First-principles data

revPBE0 run on magnesium telluride (F-43m, #216), uniaxial strain ε = -1.5% along [111] finished: calculated lowest direct band-gap energy E_dir = 3.983 eV, median photon energy hν for optical transitions = 6.526 eV [measured: unstrained MgTe (F-43m): band gap = 3.5 eV (quoted in the Experimental column of Table 1)]
HISS run on Sr2AuCuP2 (P-6m2, #187) (remark: doubtful) finished: calculated lowest direct band-gap energy E_dir = 0.664 eV
HSE06+D3(BJ) run on C3H5N3O4 (Cc, #9), at 3 GPa finished: calculated lowest direct band-gap energy E_dir = 5.035 eV
HSE06 run on Sr6SbP5 (P31m), on the lattice of Ca6SbP5 finished: calculated lowest direct band-gap energy E_dir = 1.700 eV